{"compound": "CrP4", "space_group": "C2/c", "method": "DFT (PBEsol)", "atomic volume [Å³ per atom]": 14.5}
{"compound": "ZnKSb", "space_group": "P-6m2", "experiment": "ZnKSb (P63/mmc): volume = 31.24 Å³/atom (diffraction)", "method": "DFT (PBEsol)", "atomic volume [Å³ per atom]": 30.8}
{"compound": "Pb2CdTeSe2", "space_group": "C2", "method": "WC", "atomic volume [Å³ per atom]": 28.5}
{"compound": "PbCa4GeO8", "space_group": "Cmmm", "method": "hybrid DFT (HSE06)", "atomic volume [Å³ per atom]": 13.2}
{"compound": "TaNaN2", "space_group": "I-42d", "method": "DFT (r2SCAN)", "atomic volume [Å³ per atom]": 15.6}
{"compound": "Cd2Zn2SSe2Te", "space_group": "Amm2", "method": "PET-OMAD-S (machine-learned potential)", "atomic volume [Å³ per atom]": 25.7}
{"compound": "TaNiSi", "space_group": "R-3m", "method": "DFT (PBEsol)", "atomic volume [Å³ per atom]": 14.9}
{"compound": "1T'-TaTe2", "space_group": "C2/m", "experiment": "volume = 26.32 Å³/atom (diffraction)", "method": "rVV10", "atomic volume [Å³ per atom]": 27.6}